{"compound": "Ba2SrSn3O9", "space_group": "P-3m1", "method": "PBE", "formation energy from the elements [eV atom⁻¹]": -2.2}
{"compound": "SnPb4Ge5", "space_group": "I-4", "method": "AM05", "formation energy from the elements [eV atom⁻¹]": 0.2}
{"compound": "MgNb2S6", "space_group": "P42/mnm", "method": "RPBE", "remark": "doubtful: it includes the strain energy of another functional's geometry", "formation energy from the elements [eV atom⁻¹]": -0.8}
{"compound": "TiNbWN3", "space_group": "Pm", "method": "LDA", "remark": "doubtful: it includes the strain energy of another functional's geometry", "formation energy from the elements [eV atom⁻¹]": -1.7}
{"compound": "CaZn3O4", "space_group": "Pmm2", "method": "r2SCAN", "formation energy from the elements [eV atom⁻¹]": -2.0}
{"compound": "Zr2Cr2WRe", "space_group": "C2/m", "method": "SevenNet-l3i5 (machine-learned potential)", "formation energy from the elements [eV atom⁻¹]": -0.2}
{"compound": "ThMoB4", "space_group": "Cmmm", "method": "PBEsol", "formation energy from the elements [eV atom⁻¹]": -0.6}
{"compound": "L21 Cu2NiSn", "method": "LAK", "remark": "doubtful: it includes the strain energy of another functional's geometry", "formation energy from the elements [eV atom⁻¹]": 0.2, "experiment": "Cu2NiSn (alloy, Fm-3m): formation enthalpy -56.39 kJ/mol (298 K, tin solution drop calorimetry)"}